As measured, SnSe2 (P-3m1) has a band gap of 1.2 eV (300 K, optical absorption). According to GW (G₀W₀@PBE), CdI2-type stannic selenide has a calculated band gap of 0.74 eV.
At the DFT-LDA level, Zn3PbSe2Te2 (space group Pm) shows a calculated band gap of 0.61 eV.
At the DFT-LDA level, beta-trigermanium tetranitride (space group P63/m) (+2.25% uniaxial strain along [1-100]) shows a calculated band gap of 1.97 eV.
According to GGA-PBEsol, Sn3Ag12Sb (space group Pmm2) has a calculated band gap of 0.00 eV.